DFT results

When monoclinic Ag$_2$CdGeSeTe$_3$ (Cm) (uniaxial strain ∥ [100]: +1%) is calculated with DFT-HSE06, the computed minimum direct band gap is 0.589 eV, the strain energy is 0.403 meV atom⁻¹ and the uniaxial normal stress (compression negative) is 0.433 GPa.

When triclinic Bi$_2$Sb$_4$O$_8$S (P$\bar{1}$) is calculated with DFT-HSE06, the computed minimum direct band gap is 3.046 eV.

We ran DFT-HSE06 on orthorhombic RbSc$_2$Cl$_7$ (Cmmm) and found that its computed minimum direct band gap is 3.886 eV.

When orthorhombic Rb$_2$NaAgTiSe$_4$ (C222) is calculated with rMS-RPBEl, the computed minimum direct band gap is 1.758 eV.

We ran DD-r2SCANH on rhombohedral CaHOF (R3m) ((0001)-plane biaxial strain: +1.6%, cell clamped out of plane) and found that its computed minimum direct band gap is 9.576 eV.

When tetragonal GaAl$_2$P$_2$Sb (I$\bar{4}$m2) (at a pressure of 1 GPa) is calculated with DD-RSH-CAM, the computed minimum direct band gap is 1.728 eV.

We ran rVV10 on orthorhombic MgMoO$_4$ (Cmcm) and found that its computed minimum direct band gap is 3.864 eV. Measurements on MgMoO4 (C2/m) find an optical gap of 4.97 eV (the energy at which the edge's Urbach tails converge, from 100 to 500 K, by optical absorption, on a single crystal).

When tetragonal ZnCdGeSe$_4$ (I$\bar{4}$) is calculated with DFT-r2SCAN, the computed minimum direct band gap is 2.000 eV.

When RbNaLiAs (R3m) is calculated with HSE12s, the computed minimum direct band gap is 0.479 eV.

We ran vdW-DF-cx on monoclinic Y$_2$Ag$_2$Se$_3$S (Cm) (at a pressure of 2 GPa) and found that its computed minimum direct band gap is 1.665 eV.

We ran LC-ωPBE on trigonal TiSnPtS$_6$ (P3m1) and found that its computed minimum direct band gap is 5.536 eV.

We ran MS2 on Cs2TeN2 (R-3m) and found that its computed minimum direct band gap is 1.703 eV.

When rhombohedral B$_2$AsSb (R3m) is calculated with DFT-HSE06, the computed minimum direct band gap is 2.189 eV.

When rock-salt SrO (Fm-3m) (-0.8% biaxial strain in the (001) plane) is calculated with r2SCAN+D3(BJ)-ATM, the computed minimum direct band gap is 3.821 eV. When SrO (Fm-3m) is measured, the smallest direct gap is 5.79 eV (at X, at an unstated temperature, by optical measurements, on a single crystal).

When Al3BN3P (P3m1) (on the lattice of Ga3BN3P) is calculated with DFT-HSE06, the computed minimum direct band gap is 2.033 eV.

When cubic TaRhSn (F$\bar{4}$3m) (ε$_{biax}$ = +3% in the (001) plane) is calculated with GLLB-SC, the computed minimum direct band gap is 1.538 eV.

We ran DFT-HSE06 on Ga3AlP3N (R3m) and found that its computed minimum direct band gap is 0.842 eV.

We ran HISS on orthorhombic Sr$_3$PbO$_4$ (Amm2) ((100)-plane biaxial strain: +4.5%, cell clamped out of plane) and found that its computed minimum direct band gap is 3.288 eV.

We ran M06 on rhombohedral NaAgF$_6$ (R$\bar{3}$m) (at a pressure of 1.5 GPa) and found that its computed minimum direct band gap is 4.326 eV.

When monoclinic Ca$_3$WO$_6$ (C2/m) (uniaxial strain ∥ [100]: +1.5%) is calculated with N12-SX, the computed minimum direct band gap is 4.798 eV.

When alpha-WO$_3$ (P4/nmm) is calculated with r2SCAN0, the computed minimum direct band gap is 2.792 eV. Measurements on WO3 (P21/c) find a smallest direct gap of 3.5 eV (direct optical gap, photoelectrochemical).

We ran DFT-HSE06 on AlSiCN (P3m1) (-1.6% uniaxial strain along [11-20]) and found that its computed minimum direct band gap is 5.365 eV.

We ran RS-DDH on ZnTe (F-43m) (-1.2% uniaxial strain along [110]) and found that its computed minimum direct band gap is 2.000 eV. Measurements on unstrained ZnTe (F-43m) find a band gap of 2.2 eV (approximate).

We ran evGW0@r2SCAN on YPdP (F-43m) and found that its computed minimum direct band gap is 1.124 eV.